Within r2SCAN, palmierite-type V2Ba3O8 (-0.75% uniaxial deformation along [1-100]) is found to have a lattice parameter along the a axis of 5.761 Å, a c lattice constant of 21.38 Å, a density of 5.176 g/cm3, an avg. NN distance r_NN of 1.929 Å, a minimum first-shell coordination distance d_min of Ba of 2.619 Å and a maximum first-shell Ba–neighbour separation r_max of 2.960 Å. In experiments on unstrained V2Ba3O8 (R-3m), the density is 5.14 g/cm³. In experiments on unstrained V2Ba3O8 (R-3m), a = 5.773, c = 21.339 Å (diffraction).
MgZnS2 (I-42d) was studied in HSE06, where its lattice parameter along the a axis equals 5.554 Å, its c lattice constant equals 11.06 Å, its density equals 2.996 g/cm3, its avg. NN distance r_NN equals 2.380 Å, its minimum first-shell coordination distance d_min of S equals 2.359 Å and its maximum first-shell S–neighbour separation r_max equals 2.445 Å.